{"compound": "wurtzite GaP", "space_group": "P6_3mc, no. 186", "system": "(11-20) surface, 7.8 Å film", "method": "HSE06@PBE", "calculated E_gap [eV]": 2.43, "measured": "GaP (P63mc): band gap = 2.19 eV (nanostructure, film, 10 K, photoluminescence excitation)"}
{"compound": "SiSn", "space_group": "C2/m, no. 12", "method": "HSE06@PBE", "calculated E_gap [eV]": 0.91}